Calculated properties

## copper germanium sulfide in Imm2, no. 44, Si substitutional on Cu (Si_Cu), 25% Si
LDA results
density of states within about 0.4 eV of the Fermi level: 0.349 states/eV per atom

## Ti6Ir5 in Cmmm, (010) surface, 12.7 Å film
PBEsol results
work function: 4.43 eV

## Ni5Al3 in Cmmm, no. 65, Pt substitutional on Ni (Pt_Ni) (next to 6 Al and 7 Ni), 1 in 20
HSE06 results
substitution energy: -0.88 eV

## Zr3Sn in Pm-3m, no. 221, As substitutional on Sn (As_Sn), 1 in 8
PBEsol results
density of states within about 0.4 eV of the Fermi level: 1.137 states/eV per atom

## Fe3As in P6_3/mmc, no. 194, (10-10) slab, 4.3 Å film
r2SCAN results
surface energy: 1.06 J/m2

## Na2ZnSn2S6 in Fdd2, no. 43, Sb substitutional on Sn (Sb_Sn), 1 in 8
PET-OMat-S (machine-learned potential) results
remark: doubtful: the cell, or its vacuum, may be too small for this result
substitution energy: 1.20 eV

## chalcopyrite copper indium sulfide
optPBE-vdW results
volume: 22.2 Å³/atom
measured: volume 21.22 Å³/atom (diffraction)

## MgHfZn in P4/nmm, no. 129, (100) slab, 6.4 Å film
HSEsol+SOC results
remark: doubtful: it includes the strain energy of another functional's geometry
surface energy: 1.56 J/m2

## CrSnO4 in I-4m2, no. 119, (100) slab, 5.7 Å film
HISS results
calculated band gap: 1.01 eV

## ScHfN2 in P4/mmm, no. 123
r²SCAN+D3(BJ)+SOC results
remark: doubtful: it includes the strain energy of another functional's geometry
formation energy: -2.20 eV/atom

## CuAgC8N6 in Cm, no. 8
rev-vdW-DF2 results
remark: doubtful
electron effective mass: 3.91 m_e

## MnFeCoNi in P3m1, no. 156
r2SCAN results
magnetic moment: 2.19 μB/atom
measured: MnFeCoNi (fcc, Fm-3m): saturation moment per atom 0.19 μB (as-cast, not at 0 K)

## K3Rb2AuO2Te in P-4m2, no. 115
r2SCAN results
bulk modulus: 24 GPa

## Cd2SnSe4 in Fmm2, no. 42
r2SCAN results
volume: 30.0 Å³/atom

## HfTiSi, (101) film, about 10 Å thick (on the ordered crystal's own axes), with Ta for the outermost Ti
PBEsol results
work function: 3.50 eV

## CsZnInP2 in C2/m, no. 12, (010) slab, 8.3 Å film
PBEsol results
surface energy: 0.49 J/m2

## Ga3P2As in C222, no. 21, neutral Ga on the P site (Ga_P) (site 3 of 3), 24-atom cell, from the pure elements
HSE06 results
remark: doubtful: it includes the strain energy of another functional's geometry
formation energy: 2.72 eV

## TiSn3S7Te in P3m1, Cl substituting for S (site 2 of 7), 1 in 21
rVV10 results
substitution energy: -0.36 eV

## lanthanum orthoantimonate in C2/c, no. 15
r²SCAN+D4 results
electron effective mass: 0.46 m_e

## cubic trivanadium silicide
PBEsol+DMFT results
largest lasting moment of a d shell in the paramagnet: 0.308 μB
largest instantaneous moment of a d shell: 1.871 μB
mass enhancement of the quasiparticles: 1.306

## FeRhPdZn in F-43m, no. 216, neutral Zn vacancy defect (Vac_Zn), 32-atom cell
r2SCAN results
density of states within about 0.4 eV of the Fermi level: 0.517 states/eV per atom
spin polarisation near the Fermi level: -60.53 %
net spin moment of the cell: 34.2 μB
largest spin moment on one atom: 3.485 μB

## β-mercury sulfide in F-43m, no. 216, Pb substitutional on Hg (Pb_Hg), 3.7% Pb
PBEsol results
remark: doubtful
net spin moment of the cell: 0.249 μB
largest spin moment on one atom: 0.032 μB

## W2OF8 in C2/m, no. 12, Ta substitutional on W (Ta_W), 1 in 6
HSE06 results
calculated widest gap near the Fermi level: 4.831 eV
calculated gap between filled and empty levels: 0.000 eV

## Zr2B in C2/m, no. 12
HISS results
density of states within about 0.4 eV of the Fermi level: 0.452 states/eV per atom